Calculated properties

Calculations on orthorhombic BaTi$_4$O$_9$ in Pmmn with DFT (r2SCAN) yield a ρ$_{calc}$ of 4.50 g/cm³, an E$_{compound}$ − E$_{competing}$ phases of 9 meV atom⁻¹ and a cohesive energy E$_c$ of 6.68 eV per atom. Experimentally, it has a density of 4.6 g/cm³ (given as specific gravity). With DFT (r2SCAN), we obtain for Pd8Sn in I4/mmm a bulk modulus B$_0$ of 178 GPa. With DFT (r2SCAN), we obtain for the (10-17) surface of Hf5CN4 in R-3m a workfunction of 2.85 eV. With DFT (r2SCAN), we obtain for IrNb15N20 in Cm a bulk modulus B$_0$ of 280 GPa. With hybrid DFT (HSE06), we obtain for CaNi2F6 in P-31m a calculated smallest direct band-gap energy E$_g$,dir of 6.38 eV. With DFT (r2SCAN), we obtain for He at an interstitial site in monoclinic Hf$_2$V$_2$C$_3$ in C2/m a binding energy of a single interstitial He atom of -2.75 eV, a volume occupied by a single inserted He atom of 4.9 Å^3 and a change in total cell magnetisation on addition of one helium atom of 0.00 μB. Calculations on a Tl dopant on a Mg site in tetragonal MgCd$_2$ZnSe$_4$ in I$\bar{4}$ with r2SCAN+rVV10, against HSE06's band edges yield a donor depth below E$_c$ of 0.70 eV and an energy separation between the deepest defect level and the nearest band edge of 0.70 eV. With DFT-LDA, we obtain for orthorhombic Zr$_3$RuO in Cmcm a cell volume per atom of 15.9 Å^3/atom. Calculations on the (121) surface of monoclinic Sc$_4$GaTe$_3$ in P2/c with DFT (r2SCAN) yield an E$_{surf}$ of 0.56 J/m^2. With DFT (r2SCAN), we obtain for hexagonal ScIr$_2$ in P6$_3$/mmc (without spin polarization) a cell volume per atom of 16.5 Å^3/atom. Experiment gives ScIr2 (Fd-3m) a volume of 16.53 Å³/atom (diffraction). With r2SCAN, against HSE06's band edges, we obtain for a Sb dopant on a Ti site in monoclinic Pb$_8$Zr$_5$Ti$_3$O$_{24}$ in Pm a donor depth below E$_c$ of 0.96 eV, an acceptor charge transition level referenced to the VBM of 2.67 eV, an energy separation between the deepest defect level and the nearest band edge of 0.96 eV, a defect emission peak energy of 2.16 eV and a classical capture barrier height in the configuration coordinate diagram of 1.47 eV. Calculations on Mo3N2 in R-3m with r2SCAN+rVV10 yield a calculated band gap E$_g$ of 0.00 eV. With DFT (r2SCAN), we obtain for the (001) surface of tetragonal Sr$_4$Sn$_3$O$_{10}$ in I4/mmm an E$_{surf}$ of 0.86 J/m^2. Calculations on the (100) surface of orthorhombic Y$_5$Si$_3$N$_9$ in Cmce with DFT (r2SCAN) (remark: may be polar) yield an E$_{surf}$ of 1.63 J/m^2. Calculations on tetragonal MgGa$_2$GeN$_4$ in I$\bar{4}$2m with hybrid DFT (HSE06) yield a calculated band gap E$_g$ of 3.43 eV. Calculations on tetragonal Ti$_3$Co$_2$Ga$_3$ in P4/mmm with DFT (r2SCAN) yield a ΔH$_f$ of -0.40 eV per atom.